Calculated properties

[DFT-r2SCAN] Zr2Pd2InSb (zirconium palladium indium antimonide) in I-42d, no. 122, Ir incorporated on the Pd sublattice (Ir_Pd), sublattice concentration 1/8: a = 6.349 angstrom, lattice parameter c = 12.78 angstrom, mean dopant–neighbour distance over the 8 closest atoms = 2.737 angstrom, relative change in mean atomic volume = 0.142 %
[WC] K2Po in Fm-3m: calculated minimum vertical band gap = 1.611 eV
[DFT-PBEsol] AgAlSe2 (silver aluminum selenide) in R-3m, no. 166, (11-20) surface, film 5.6 angstroms in thickness: calculated bandgap = 1.1 eV [measured: bulk AgAlSe2 (I-42d): band gap = 2.55 eV]
[DFT-PBEsol] La4Ge3 in I-43d, Si substituting for Ge, 1 in 12: substitution energy E_sub = 0.4 eV